DFT results

| Compound | Symmetry | Case | lab value | Theory | Remark | Result |
|---|---|---|---|---|---|---|
| SiO2 | P1 | neutral O vacancy (site 1 of 8), 24-atom cell | undoped SiO2 (phase not stated): band gap 9.0 eV (300 K) | vdW-DF-C09 | - | theoretical largest spacing between adjacent energy levels near the Fermi level 4.736 eV; theoretical energy gap between occupied and unoccupied states 4.736 eV |
| Mg5Zn2O7 | I4/mmm, No. 139 | gallium at the magnesium position (Ga(Mg)) (site 1 of 3), with 20% gallium | - | PBE | - | theoretical largest spacing between adjacent energy levels near the Fermi level 0.389 eV; theoretical energy gap between occupied and unoccupied states 0.000 eV |
| Te2GeO6 | P21/c, No. 14 | - | - | HSE06@PBE | - | theoretical largest spacing between adjacent energy levels near the Fermi level 5.176 eV; theoretical energy gap between occupied and unoccupied states 5.176 eV |
| Ge3Si7 | Cm, No. 8 | carbon at the germanium position (C(Ge)) (site 2 of 2), 1-in-9 replacement | Si0.7Ge0.3 (alloy, amorphous): optical gap 1.55 eV (film, hydrogenated (a-Si1-xGex:H), glow discharge) | PBE | - | theoretical largest spacing between adjacent energy levels near the Fermi level 0.507 eV; theoretical energy gap between occupied and unoccupied states 0.507 eV |
| Si8C5Ge3 | P-4 | B substituting for C (site 4 of 4), 1 in 10 | - | TPSS | - | theoretical largest spacing between adjacent energy levels near the Fermi level 0.282 eV; theoretical energy gap between occupied and unoccupied states 0.000 eV |
| SbSeI (antimony selenoiodide) | P21/c, No. 14 | - | SbSeI (Pnma): band gap 1.7 eV | PBEsol+D3(BJ) | - | theoretical largest spacing between adjacent energy levels near the Fermi level 1.199 eV; theoretical energy gap between occupied and unoccupied states 1.199 eV |
| Sn3GeSi2N8 | Imm2, No. 44 | neutral tin-site vacancy (V(Sn)) (6-fold site), 28-atom simulation cell | - | PBEsol0 | doubtful: the moment doesn't fit the electron count, so bands are partly filled on this k-mesh | theoretical largest spacing between adjacent energy levels near the Fermi level 0.298 eV; theoretical energy gap between occupied and unoccupied states 0.000 eV; net magnetic moment of the simulation cell (spin only) 3 μB; maximum atom-resolved spin moment 0.461 μB |
| GeSiN2O | P21, No. 4 | boron at the silicon position (B(Si)), with 25% boron | - | LDA | - | theoretical largest spacing between adjacent energy levels near the Fermi level 3.709 eV; theoretical energy gap between occupied and unoccupied states 0.000 eV |
| GeBi2Te4 | R3m | neutral Ge vacancy, 28-atom cell | undoped GeBi2Te4 (R-3m): band gap 0.2 eV | rVV10 | - | theoretical largest spacing between adjacent energy levels near the Fermi level 0.328 eV; theoretical energy gap between occupied and unoccupied states 0.000 eV |
| Mo2SeTe3 | P3m1, No. 156 | - | - | HSE06 | - | theoretical largest spacing between adjacent energy levels near the Fermi level 1.035 eV; theoretical energy gap between occupied and unoccupied states 1.035 eV |
| BeO (beryllia) | P42/mnm, No. 136 | neutral beryllium-site vacancy (V(Be)), 32-atom simulation cell | undoped BeO (wurtzite, P63mc): band gap 10.59 eV | HSE06 | - | theoretical largest spacing between adjacent energy levels near the Fermi level 7.516 eV; theoretical energy gap between occupied and unoccupied states 0.000 eV; net magnetic moment of the simulation cell (spin only) 2 μB; maximum atom-resolved spin moment 0.440 μB |
| CdZnSiO4 | I212121, No. 24 | - | - | HSE06@PBE | - | theoretical largest spacing between adjacent energy levels near the Fermi level 3.877 eV; theoretical energy gap between occupied and unoccupied states 3.877 eV |
| Sc4AlN5 | C2/m | neutral Sc vacancy (site 1 of 2), 30-atom cell | - | HSE06 | doubtful: the moment doesn't fit the electron count, so bands are partly filled on this k-mesh | theoretical largest spacing between adjacent energy levels near the Fermi level 1.389 eV; theoretical energy gap between occupied and unoccupied states 0.000 eV; net magnetic moment of the simulation cell (spin only) 2.249 μB; maximum atom-resolved spin moment 0.382 μB |
| AlBN2 | P3m1, No. 156 | zinc at the aluminum position (Zn(Al)), 1-in-9 replacement | - | PBE | doubtful: the moment doesn't fit the electron count, so bands are partly filled on this k-mesh | theoretical largest spacing between adjacent energy levels near the Fermi level 3.726 eV; theoretical energy gap between occupied and unoccupied states 0.000 eV |
| GeSi2 | P3m1, No. 156 | - | - | HSEsol | - | theoretical largest spacing between adjacent energy levels near the Fermi level 1.112 eV; theoretical energy gap between occupied and unoccupied states 1.112 eV |
| PtSe2 (platinum diselenide) | - | hafnium at the platinum position (Hf(Pt)) in a sheet, 1-in-12 replacement | - | HSE06 | - | theoretical largest spacing between adjacent energy levels near the Fermi level 1.745 eV; theoretical energy gap between occupied and unoccupied states 1.745 eV |
| Ga3PAs2 | P3m1, No. 156 | neutral phosphorus on the gallium site (P(Ga)) (site 3 of 6), 36-atom simulation cell | - | HSE06 | - | theoretical largest spacing between adjacent energy levels near the Fermi level 0.601 eV |
| Ga4Te3Se | P3m1, No. 156 | - | - | HSEsol | - | theoretical largest spacing between adjacent energy levels near the Fermi level 0.768 eV; theoretical energy gap between occupied and unoccupied states 0.768 eV |
| ZnAl2Se4 | I-4 | - | band gap 3.52 eV (13 K, optical energy gap) | PBEsol | - | theoretical largest spacing between adjacent energy levels near the Fermi level 2.201 eV; theoretical energy gap between occupied and unoccupied states 2.201 eV |
| InGaZnO4 (IGZO) | R3m, No. 160 | - | InGaZnO4 (R-3m): band gap 3.27 eV (powder, optical gap) | HSEsol | - | theoretical largest spacing between adjacent energy levels near the Fermi level 2.918 eV; theoretical energy gap between occupied and unoccupied states 2.918 eV |
| Sc3GaN4 | R-3m, No. 166 | carbon at the nitrogen position (C(N)) (next to 3 Ga and 3 Sc), 1-in-16 replacement | - | RPBE | - | theoretical largest spacing between adjacent energy levels near the Fermi level 0.411 eV; theoretical energy gap between occupied and unoccupied states 0.000 eV |
| Mg2AlInP2O10 | P21, No. 4 | - | - | HSE06@PBE | - | theoretical largest spacing between adjacent energy levels near the Fermi level 5.686 eV; theoretical energy gap between occupied and unoccupied states 5.686 eV |
| InGaO3 | R-3 | - | InGaO3 (β-Ga2O3 type, C2/m): band gap 3.3 eV (approximate) | HSE06@PBE | - | theoretical largest spacing between adjacent energy levels near the Fermi level 2.980 eV; theoretical energy gap between occupied and unoccupied states 2.980 eV |
| 6H-zinc(II) sulfide | - | chlorine at the sulfur position (Cl(S)) (site 2 of 3), with 16.7% chlorine | undoped ZnS (6H, P63mc): band gap 3.84 eV | PBE0 | - | theoretical largest spacing between adjacent energy levels near the Fermi level 1.424 eV; theoretical energy gap between occupied and unoccupied states 0.000 eV |